{"compound": "niobium molybdenum vanadium silicide NbMo₂VSi₄", "space_group": "Pmm2, no. 25", "method": "r2SCAN", "mean atomic volume [Å^3/atom]": 14.7}
{"compound": "molybdenum tin phosphide Mo₂SnP", "space_group": "Pmn2₁, no. 31", "method": "HSE06", "heat of formation [eV atom⁻¹]": -0.16}
{"compound": "magnesium aluminum selenide MgAl₂Se₄", "space_group": "I4̄, no. 82", "method": "LDA", "direction-averaged optical dielectric constant": 5.569, "mean long-wavelength refractive index": 2.360, "ne − no": 0.045}
{"compound": "intermetallic IrCuGa₄", "space_group": "I422, no. 97", "method": "r2SCAN", "ρλ along the c-axis [10⁻¹⁶ Ω m²]": 13.23}
{"compound": "titanium zirconium lead selenide TiZrPbSe₆", "space_group": "R3, no. 146", "method": "vdW-DF3-opt2", "heat of formation [eV atom⁻¹]": -0.82}
{"compound": "scandium selenide Sc₂Se₃", "space_group": "R3̄m, no. 166", "method": "TPSSh", "computed bandgap [eV]": 1.97, "measured": "Sc2Se3 (Fddd): band gap = 2.13 eV"}
{"compound": "intermetallic Ta₅Mo", "space_group": "P3̄m1, no. 164", "method": "HSE06", "mean atomic volume [Å^3/atom]": 17.6}
{"compound": "sodium molybdenum thallium fluoride NaMoTl₂F₆", "space_group": "Fm3̄m, no. 225", "system": "-1% biaxial strain parallel to (111)", "method": "evGW@r2SCAN", "computed bandgap [eV]": 4.48}
{"compound": "L10 NiFe", "space_group": "P4/mmm", "system": "+1.5% biaxial strain in the (110) plane", "method": "LDA", "mean atomic volume [Å^3/atom]": 10.4, "measured": "unstrained NiFe (P4/mmm): volume = 11.49 Å³/atom (diffraction)"}
{"compound": "cadmium zinc sulfide CdZn₂S₃", "space_group": "I4̄m2, no. 119", "system": "+0.75% biaxial strain parallel to (001)", "method": "PBEsol", "hole conductivity effective mass (directional harmonic mean) [m₀]": 0.342, "energy difference ΔE with respect to the unstrained lattice [meV per atom]": 0.468, "average in-plane normal stress (+ tensile, − compressive) [GPa]": 0.552}
{"compound": "Sn₂Au₄SbBi", "space_group": "I4/mmm, no. 139", "method": "PBEsol", "remark": "without LO-TO splitting", "ω_max(Γ) [cm⁻¹]": 135}
{"compound": "Ca₂MgNP", "space_group": "P4/mmm, no. 123", "method": "WC", "heat of formation [eV atom⁻¹]": -1.01}
{"compound": "Ru₃As₇P₅", "space_group": "P1, no. 1", "system": "ε_[010] = +2%, uniaxial", "method": "PBEsol", "remark": "doubtful", "direction-averaged optical dielectric constant": 21.08, "mean long-wavelength refractive index": 4.591}
{"compound": "intermetallic Ni₂AuAg", "space_group": "Fm3̄m, no. 225", "method": "PBEsol", "magnetic moment per atom [μB/atom]": 0.12}
{"compound": "Ag2HgSnS3Se", "space_group": "Cm", "system": "+2% uniaxial strain along [010], other dimensions held", "method": "PBE0-1/3", "computed min. direct gap [eV]": 1.977}
{"compound": "intermetallic Ti₂ZnPb", "space_group": "P4/mmm, no. 123", "method": "r2SCAN", "mean atomic volume [Å^3/atom]": 17.7}
{"compound": "K₂MgZnAu₂Se₄", "space_group": "C222, no. 21", "method": "PET-OMat-S+D3(BJ) (machine-learned potential)", "mean atomic volume [Å^3/atom]": 25.9}
{"compound": "intermetallic PtAg₅", "space_group": "P6̄m2, no. 187", "method": "PBEsol", "lowest zone-centre optic mode frequency (negative when imaginary) [cm⁻¹]": 33.20, "basal-plane ρe-ph at 300 K [μΩ cm]": 2.283, "c-axis electron-phonon resistivity at 300 K [μΩ cm]": 4.349, "EPC constant λ": 0.164, "electronic mean free path ℓ at 300 K [nm]": 39.03}
{"compound": "ScRhGa", "space_group": "P-6m2", "method": "HSE06", "remark": "without LO-TO splitting", "ω_max(Γ) [cm⁻¹]": 245}
{"compound": "K4STe", "space_group": "R-3m", "method": "PET-OMat-S (machine-learned potential)", "heat of formation [eV atom⁻¹]": -1.04}
{"compound": "platinum iridium silicide Pt₂IrSi₃", "space_group": "P4/mmm, no. 123", "method": "r2SCAN-L", "mean atomic volume [Å^3/atom]": 14.3}
{"compound": "D022-Mn₃Ga", "space_group": "I4/mmm, no. 139", "method": "PET-OMat-S (machine-learned potential)", "lowest zone-centre optic mode frequency (negative when imaginary) [cm⁻¹]": 191.9}
{"compound": "intermetallic IrPt₃", "space_group": "P4/mmm, no. 123", "method": "PET-OMAD-S (machine-learned potential)", "C44 [GPa]": 113.3, "Hill-averaged Poisson ratio": 0.351, "speed of sound (longitudinal, polycrystalline) [km/s]": 4.334, "aggregate shear-wave velocity VS [km/s]": 2.074, "ΘD (elastic) [K]": 282.9}
{"compound": "indium gallium aluminum nitride In₃Ga₂Al₂N₇", "space_group": "I4̄m2, no. 119", "method": "TPSS", "computed bandgap [eV]": 0.73}
{"compound": "PbZn4Te5", "space_group": "Imm2", "method": "SG4", "hole conductivity effective mass (directional harmonic mean) [m₀]": 0.460}
{"compound": "HgPSeS₂", "space_group": "C2/m, no. 12", "method": "r2SCAN+D3(BJ)", "mean atomic volume [Å^3/atom]": 23.7}
{"compound": "AcKSe2", "space_group": "R-3m", "system": "on the lattice of AcTlSe2", "method": "PBEsol", "lowest zone-centre optic mode frequency (negative when imaginary) [cm⁻¹]": 89.01, "direction-averaged optical dielectric constant": 5.151, "mean long-wavelength refractive index": 2.270, "ne − no": -0.289}
{"compound": "SiSe₂O₆", "space_group": "P2₁/c, no. 14", "method": "r2SCAN+D3(BJ)", "heat of formation [eV atom⁻¹]": -1.49}
{"compound": "rubidium sodium indium silicide RbNaIn₂Si₂", "space_group": "P4mm, no. 99", "system": "at the lattice parameters of KNaIn₂Si₂", "method": "vdW-DF2", "electronic DOS in a window of about ±0.2 eV centered on the Fermi energy [states/eV per atom]": 0.316}
{"compound": "herzenbergite (SnS)", "system": "-2.25% [010] uniaxial strain, lateral dimensions fixed", "method": "B3PW91", "computed bandgap [eV]": 1.65, "measured": "unstrained SnS (orthorhombic, Pnma): band gap = 1.08 eV (single crystal, 300 K, indirect, optical absorption)"}
{"compound": "ordered Ti₀.₅Zr₀.₅", "space_group": "Pmma, no. 51", "method": "PBEsol", "density ρ [g/cm^3]": 5.895, "average nearest-neighbor distance [Å]": 2.959, "cell length a [Å]": 4.834, "unit cell dimension b [Å]": 3.086, "lattice parameter c [Å]": 5.253, "⟨d⟩ from the Zr site to its 14 NNs [Å]": 3.191}
{"compound": "barium nickel zinc bromide BaNiZnBr₆", "space_group": "P312, no. 149", "method": "HSE06", "compression modulus [GPa]": 30}